According to DFT-PBEsol, SrBiO3 in P21/c (+1.5% biaxial strain in the (010) plane) has a cell volume per atom of 15.7 Å³ per atom. Measurements on unstrained SrBiO3 (P21/c) find a volume of 15.38 Å³/atom (diffraction).

At the DFT-HSE06 level, defect chalcopyrite cobalt thiogallate (parallel spins) shows a largest atomic spin magnetic moment of 2.472 μB.

At the DFT-r2SCAN level, Nb2MnFeIr2Al2 in P-4m2 (under biaxial strain of -0.75% in the (001) plane) shows a calculated band-gap energy of 0.00 eV.

At the DFT-HSE06 level, Cu2ZnGeTe4 in Fmm2 (remark: doubtful: it includes the strain energy of another functional's geometry) shows a total-energy difference E − E(ordered I-4) of 3.652 meV/atom.